DFT results

v2-sregTM predicts that ScZr₈ [P6/mmm] has a DOS within ~0.2 eV of EF of 0.668 states/eV per atom.

N12-SX gives trigonal BaSi2 [P-3m1] (-0.75% biaxial strain in the (11-20) plane) a DOS within ~0.2 eV of EF of 0.230 states/eV per atom and a ⟨vF⟩ of 6.872 10⁵ m/s.

SevenNet-0+D3(BJ) (machine-learned potential) predicts that brownmillerite Ba₂In₂O₅ (under uniaxial strain of -2% in the [010] direction) has a V/N of 17 Å3/atom. Measurements on unstrained Ba2In2O5 (Ima2) find a volume of 16.97 Å³/atom (diffraction).

PET-OMat-S (machine-learned potential) gives KIBr₂ [R3̄m] a V/N of 51 Å3/atom.

r2SCAN+D3(BJ) gives CH₄N₂S [P4̄2₁m] a V/N of 12 Å3/atom.

PBEsol predicts that AlB2-type YB₂ has a V/N of 12 Å3/atom. Experimentally, it has a volume of 12.12 Å³/atom (diffraction).

PET-OMat-S (machine-learned potential) gives Ni8CuRhAl10 [I4/mmm] (+3% biaxial strain in the (001) plane) a strain energy per atom of 9.727 meV/atom and an average in-plane normal stress (+ tensile, − compressive) of 4.283 GPa.

r2SCAN predicts that marcasite FeS₂ [Pnnm] (under uniaxial strain of -1.2% in the [010] direction) has a theoretical minimum vertical band gap of 1.638 eV.

vdW-DF-C09 predicts that W2Ir3Ru3 [P-3m1] (on the lattice of Nb2Ir3Ru3) has a DOS within ~0.4 eV of EF of 0.615 states/eV per atom.

r2SCAN gives AuCu₃ [I4/mmm] (under uniaxial strain of +1.5% in the [001] direction) a mean lateral strain ε_lat of -0.597 %.

LDA gives zincblende SnTe (remark: doubtful: the gap is so narrow that the bands may be crossed or inverted) a theoretical minimum vertical band gap of 0.763 eV. Experiment gives SnTe (rock salt, Fm-3m) a band gap of 0.18 eV.

PET-OMat-S (machine-learned potential) predicts that Na₃TaSeTe₃ [R3m] has a C44 of 4.35 GPa, a Voigt-Reuss-Hill Poisson ratio ν_VRH of 0.376, a longitudinal sound velocity vl (polycrystalline) of 2.180 km/s, a transverse acoustic velocity vT in polycrystalline form of 0.972 km/s and a Debye temperature derived from elastic moduli of 103.2 K.

PET-OMat-S (machine-learned potential) predicts that Ge5Si5C2 [Cm] has a Debye temperature derived from elastic moduli of 455.9 K.

HSE06 gives SrMg₂Au₂Si₂ [R3̄m] an E_form of -0.5 eV/atom.

HISS gives SrY3Mg4 [P4/mmm] a theoretical VBM–CBM gap of 0.0 eV.

PBEsol gives GdBi₂O₄Cl [P4/mmm] ((001) plane strained biaxially by -3%) a magnetization M of 0.9 μ_B/atom.

HSE06 predicts that NaGaCl₃Br [Cm] (under uniaxial strain of -3.6% in the [010] direction) has a theoretical minimum vertical band gap of 5.328 eV.

r2SCAN gives MnPt₂Ni₃ [Pmmm] (under 4 GPa pressure) a DOS within ~0.2 eV of EF of 0.769 states/eV per atom, a DOS spin polarization near EF of -49.62 % and a largest local magnetic moment (spin contribution) of 3.762 μB.

WC gives MnGaGe [P4/nmm] ((001) plane strained biaxially by +2.4%) a strain energy per atom of 13.36 meV/atom and an average in-plane normal stress (+ tensile, − compressive) of 5.571 GPa.

r2SCAN gives In₇P₂As₃Sb₂ [R3m] (under uniaxial strain of +0.5% in the [0001] direction) a theoretical VBM–CBM gap of 0.0 eV.

HSE06 predicts that La₃Cu₂Sn₄ [C2/m] ((100) plane strained biaxially by -2%) has a theoretical VBM–CBM gap of 0.0 eV.

PBEsol gives La4CoBi2 [Cmmm] a lowest q = 0 optical phonon frequency ν_opt (minus sign if imaginary) of 31.47 cm-1.

PBEsol predicts that FeCoSe₃ [Cmc2₁] has a V/N of 15 Å3/atom.

PBEsol predicts that Ba₃As₂Sb [P6̄2m] ((101̄0) plane strained biaxially by -2.4%) has a strain energy per atom of 6.825 meV/atom and an average in-plane normal stress (+ tensile, − compressive) of -1.188 GPa.

HSE06 predicts that a nanosheet of ordered W₀.₅Mo₀.₅O₃ (remark: doubtful) has an electron affinity (EA) of 7.5 eV.

PET-OMat-S (machine-learned potential) gives NaBiS₂ [R3m] (remark: without LO-TO splitting) a top zone-centre optical mode of 248 cm-1.

BEEF-vdW gives HfTa₂Pt₂S₁₀ [C2/m] a DOS within ~0.4 eV of EF of 0.300 states/eV per atom.

EV93 gives ordered WSe₁.₂Te₀.₈ [P3̄m1] a DOS within ~0.4 eV of EF of 0.391 states/eV per atom.

PBEsol gives Hf₄N [Cmce] (under 10 GPa pressure) a DOS within ~0.2 eV of EF of 0.627 states/eV per atom.

MS0 gives In₄Al₃N₂Sb₅ [R3m] a DOS within ~0.4 eV of EF of 0.121 states/eV per atom.

PBEsol gives CoGeF₄ [C2/c] an E_form of -1.8 eV/atom.

rVV10 gives CH₇N₇O₄ [Pc] ((001)-plane biaxial strain: +3.6%, cell clamped out of plane) (remark: doubtful) a hole eff. mass (directional harmonic avg.) of 5.221 m0.